DFT results

compound, symmetry, system, theory, remark, result, experiment
BN, Fmm2, under an applied pressure of 1.5 GPa, rev-vdW-DF2, without LO-TO splitting, ω_max(Γ) 1349 cm⁻¹, "BN (hexagonal, AA' stacking, P63/mmc) at ambient pressure: highest zone-centre phonon 1366 cm⁻¹ (Raman spectroscopy)"
Ta6PtAg, Pm-3, -, r2SCAN+rVV10, -, average volume per atom 17.4 Å^3/atom, -
delafossite AgAlO2, R-3m, +1.6% isotropic strain within the (0001) plane, r2SCAN, without LO-TO splitting, ω_max(Γ) 700 cm⁻¹, "unstrained AgAlO2 (3-layer polytype, R-3m): highest zone-centre phonon 711 cm⁻¹ (powder, Raman)"
MgTe, P4_2/mnm, under an applied pressure of 1 GPa, r2SCAN, -, static relative permittivity 7.0, "MgTe (β, wurtzite, P63mc) at ambient pressure: static permittivity 6.1"
Mn2AuGe, P4/mmm, -, HSE03, without LO-TO splitting, ω_max(Γ) 196 cm⁻¹, -
In2Ga4AlAsSb6, Cm, -, HISS, -, harmonic average of the effective mass of holes over crystal directions 0.219 m_e; excess enthalpy over a mechanical mixture of Imm2 Ga6AlAsSb6 and Imm2 In6AlAsSb6 7.126 meV/atom, -
CsKLi2ZrSe4, P2, -3% uniaxial strain parallel to [100], r2SCAN, -, strain energy 2.729 meV/atom; axial stress under uniaxial loading (tensile positive) -0.951 GPa, -
Nb2HfC3, Immm, using the Nb2TiC3 cell parameters, PBEsol, -, total EPC strength λ 0.517; electronic mean free path ℓ at 300 K 7.158 nm, -
AlB2, P6/mmm, -0.5% uniaxial strain along [0001], PBEsol, without LO-TO splitting, ω_max(Γ) 989 cm⁻¹, "unstrained AlB2 (hexagonal AlB2-type, P6/mmm): highest zone-centre phonon 980 cm⁻¹ (Raman scattering)"
In4BiSb3, I4mm, under an applied pressure of 1.5 GPa, PBEsol, -, mean density of states in a window of roughly ±0.2 eV centred on E_F 0.300 states/eV per atom, -
Ba2Al7Si, P-4m2, -, r2SCAN, -, phonon contribution to the basal-plane electrical resistivity at 300 K 21.55 μΩ·cm; phonon-limited resistivity along the c axis at 300 K 279.1 μΩ·cm; total EPC strength λ 0.451; electronic mean free path ℓ at 300 K 7.744 nm, -
LaCuSnS3, P21/m, -2% biaxial strain in the (001) plane, HSE06, -, calculated energy band gap 1.91 eV, -
W2GeC, P63/mmc, -, HSE03, -, mean density of states in a window of roughly ±0.2 eV centred on E_F 0.399 states/eV per atom; G_VRH 88.74 GPa; Young's modulus (Voigt–Reuss–Hill average) 238.9 GPa; C11 349.5 GPa; C12 183.9 GPa; C13 227.4 GPa, -
CaMo2O5, P21/m, -1.5% biaxial strain in the (100) plane, r2SCAN, -, cell parameter a 5.328 Å; lattice constant b 3.287 Å; unit cell dimension c 11.65 Å; crystal density 5.079 g/cm^3; average nearest-neighbor distance ⟨d_NN⟩ 1.936 Å; d_min(Ca–first shell) 2.382 Å, -
Mo2N, P-31m, using the Ta2N cell parameters, r2SCAN, without LO-TO splitting, ω_max(Γ) 509 cm⁻¹, -
Ba2SnS4, Ama2, -, MACE-MPA-0 (machine-learned potential), -, formation energy -1.43 eV/atom, -